Task: estimate the HISS result for Sc6Cu4AlIn (space group I4/mmm).
Answer: V/N 18.6 Å3/atom

Task: estimate the r²SCAN result for InAlPSb (space group No. 160) (on the lattice of InAlAsSb).
Answer: average nearest-neighbor distance 2.625 Å and average distance from the P site to its 4 nearest neighbors 2.608 Å

Q: What does vdW-DF2 give for MgLiVO4 (space group No. 63) (at 10 GPa)?
A: The V/N is 10.4 Å3/atom.
Measurements on MgLiVO4 (Cmcm) at ambient pressure find a volume of 10.80 Å³/atom (293 K, diffraction).

Task: estimate the HSE result for CoB (space group Pnma) (+1.6% biaxial strain in the (001) plane, other dimensions held).
Answer: min. optical phonon freq. at Γ (imag. as negative) 175.9 cm^-1